- Mg2O6SnZr (I4/m): GGA-PBEsol average electron effective mass 0.31 m_0
- O4SnZn2 (Pbam): r²SCAN average electron effective mass 0.21 m_0 [measured: O4SnZn2 (Fd-3m): electron mass 0.23 m_e]
- Hg2Se3Zn (C2): PW91 theoretical Eg (direct) 1.027 eV
- CsInCl4 (P42/nmc), -2.25% biaxial strain in the (001) plane, other dimensions held: GGA-PBEsol average nearest-neighbor distance 2.556 Å, distance from cesium to the closest atom in its first coordination shell 3.531 Å, longest Cs bond length in the first coordination shell 3.531 Å
- CoNi4Si10 (Immm), +1% biaxial strain in the (010) plane: GGA-PBEsol (remark: doubtful: the average over energy may be far from the value at the Fermi level itself, and can even change the other way) near-Fermi-level density of states (DOS, window half-width ≈ 0.4 eV) 0.224 states/eV per atom
- Ta2VMoS8 (Pmm2): r2SCAN+D3(BJ) volumetric mass density 5.705 g/cc, average nearest-neighbor distance 2.413 Å, cell parameter a 3.249 Å, cell length b 12.15 Å, c 5.641 Å, average V-site bond length (6 nearest neighbors) 2.368 Å
- Sr2CuO2I2 (I4/mmm), -1.6% uniaxial strain along [110]: PBE+D3(BJ) theoretical band gap Eg 0.00 eV
- Te-I, -2.4% biaxial strain in the (0001) plane, other dimensions held: r2SCAN+D3(BJ) strain energy per atom 5.868 meV per atom, half-trace of the in-plane stress tensor (compression negative) -1.177 GPa
- Cl3Ga4N3, two-dimensional structure, -2% uniaxial strain along a shortest lattice vector: PBE+D3(BJ) (remark: doubtful) electron affinity (EA) 3.99 eV
- N2TaV (Amm2), +0.8% biaxial strain in the (001) plane: r²SCAN near-Fermi-level density of states (DOS, window half-width ≈ 0.2 eV) 0.075 states/eV per atom, strain energy per atom 2.903 meV per atom, half-trace of the in-plane stress tensor (compression negative) 6.205 GPa
- Sn (I4/mmm): GFN1-xTB (tight binding) V/N 36.2 A^3/atom [measured: Sn (I41/amd): volume 27.05 Å³/atom (diffraction)]
- antifluorite Be2C, +3% uniaxial strain along [110], other dimensions held: HSE06@PBE theoretical band gap Eg 1.64 eV
- NiPtSi2 (Pmn2_1), -1.6% biaxial strain in the (100) plane: MACE-MPA-0 (machine-learned potential) V/N 13.7 A^3/atom
- As4Cr3Ru (P2/m): GGA-PBEsol V/N 15.5 A^3/atom
- rock-salt RbCl (Fm-3m): GW (G₀W₀@PBE) theoretical band gap Eg 7.76 eV [measured: band gap 8.2 eV (NaCl type)]
- Al6As6GaP (R3m): MACE-MPA-0 (machine-learned potential) (remark: without LO-TO splitting) highest optical phonon frequency at Γ 378 cm^-1
- ordered Sn0.25Si0.25Ge0.5 (P3m1), +1% biaxial strain in the (0001) plane: rSCAN near-Fermi-level density of states (DOS, window half-width ≈ 0.2 eV) 0.046 states/eV per atom
- OSZr (P2_13): GGA-PBEsol G_VRH 54.60 GPa, E_VRH 145.4 GPa, second-order elastic constant C11 211.1 GPa, second-order elastic constant C12 110.2 GPa, second-order elastic constant C44 57.53 GPa
- Nd2Ni3Ge2 (Pmma): GGA-PBE formation energy from the elements -0.60 eV atom⁻¹
- O4SiTi (Cmmm): SevenNet-0 (machine-learned potential) incompressibility 240 GPa
- perovskite KO3Ta, +2% biaxial strain in the (001) plane: GGA-PBE strain energy per atom 13.61 meV per atom, half-trace of the in-plane stress tensor (compression negative) 8.248 GPa
- Br3PbRb (Pm-3m), at 2 GPa: DFT-LDA incompressibility 34 GPa
- Hf2N3Nb (Cmmm): r²SCAN volumetric mass density 12.04 g/cc, average nearest-neighbor distance 2.203 Å, cell parameter a 4.478 Å, cell length b 13.55 Å, c 4.472 Å
- Br4Cd3F2 (I4/mmm), +2.4% biaxial strain in the (001) plane: GGA-PBEsol (001) out-of-plane strain -0.562 %